Computed values

DFT-PBEsol predicts that a (111̄)-oriented surface of Ti₃Al₇ [C2/m, #12] has a work function Φ of 4.5 eV.
DFT (r2SCAN) gives a (010)-oriented surface of SrSc₃HfInCON [Cmcm, #63] a work function Φ of 1.8 eV.
r²SCAN+rVV10 predicts that a (010)-oriented surface of Th₄Ge₃Bi [Pmmm, #47] has a work function Φ of 3.8 eV.
r²SCAN+D4 gives a (011̄2)-oriented surface of Ra₂N [P3̄m1, #164] a work function Φ of 2.1 eV.
optB86b-vdW predicts that a (0001)-oriented surface of iridium disulphide [P3̄m1, #164] has a work function Φ of 5.7 eV.
DFT (r2SCAN) predicts that a (110)-oriented surface of HfZn₂Al [P4/mmm, #123] has a work function Φ of 4.2 eV.
In the lab, SrIrO3 (orthorhombic perovskite, Pnma) shows a work function of 5.3 eV (film, XPS secondary electron cut-off). DFT (r2SCAN) predicts that the (121) surface of perovskite SrIrO3 [Pnma] has a work function Φ of 4.8 eV.
DFT (r2SCAN) gives the (0001) surface of D019 Fe3Sn [P63/mmc] a work function Φ of 4.5 eV.
DFT (r2SCAN) predicts that a (331)-oriented surface of LiPd₂Sn [Fm3̄m, #225] has a work function Φ of 4.0 eV.
DFT (r2SCAN) predicts that a (001)-oriented surface of Ti₄NiCd₂ [I4/mmm, #139] has a work function Φ of 3.8 eV.
Experiment gives ScB2 (P6/mmm) a work function of 2.8 eV (Richardson value, stabilized emission, thermionic emission). DFT (r2SCAN) predicts that a (101̄1)-oriented surface of AlB2-type scandium diboride has a work function Φ of 3.7 eV.
DFT (r2SCAN) predicts that a (102)-oriented surface of TiWFe₂Os₂Al₂ [I4̄2d, #122] (ISPIN = 1) has a work function Φ of 4.8 eV.
r²SCAN+rVV10 gives a (211)-oriented surface of ZrTaRu₂ [Fm3̄m, #225] a work function Φ of 3.9 eV.
DFT (r2SCAN) predicts that the (110) surface of ZrGeSi [Fdd2] has a work function Φ of 4.0 eV.
rev-vdW-DF2 gives a (0001)-oriented surface of Lu₂Mg₂Rh₃Te₈ [R3̄m, #166] a work function Φ of 5.0 eV.
DFT (r2SCAN) predicts that the (10-11) surface of Zr2AlN [P63/mmc] has a work function Φ of 3.9 eV.
DFT (r2SCAN) gives a (111)-oriented surface of Nb₆PdAu [Pm3̄, #200] a work function Φ of 3.9 eV.
DFT (r2SCAN) predicts that a (101̄2)-oriented surface of Sm₂IrB₃ [P6/mmm, #191] has a work function Φ of 3.5 eV.
DFT (r2SCAN) gives a (010)-oriented surface of MgPt₃Sn₅ [Imm2, #44] a work function Φ of 4.7 eV.
DFT (r2SCAN) predicts that a (101̄2)-oriented surface of Ba₂PdPt [P3̄m1, #164] has a work function Φ of 2.4 eV.
r²SCAN+rVV10 gives the (103) surface of La3InTe2 [Immm] a work function Φ of 3.3 eV.
r²SCAN+rVV10 gives a (100)-oriented surface of RaBiO₃ [Pm3̄m, #221] a work function Φ of 4.8 eV.
DFT (r2SCAN) predicts that a (110)-oriented surface of cubic iron monogermanide has a work function Φ of 4.9 eV.
r²SCAN+rVV10 predicts that a (110)-oriented surface of InAlSe₂ [I4/mcm, #140] has a work function Φ of 4.6 eV.